{"compound": "B1 zirconium nitride", "system": "P = 4 GPa", "lab value": "ZrN (Fm-3m) at ambient pressure: volume = 11.99 Å³/atom (diffraction)", "method": "GGA-PBEsol", "volume [Å³/atom]": 11.6}
{"compound": "CrNb3S6", "space_group": "#182", "lab value": "saturation moment per atom = 0.27 μB (magnetometry)", "method": "BLYP", "net magnetic moment [μB/atom]": 0.30}
{"compound": "WTi2VO8", "space_group": "#47", "method": "GGA-PBE", "volume [Å³/atom]": 10.8}
{"compound": "MnPSe3", "space_group": "R-3", "lab value": "ordered moment = 3.6 μB (for Mn, 1.5 K, neutron powder diffraction)", "method": "LDA", "remark": "not the ground state", "largest spin moment on one atom [μB]": 4.306}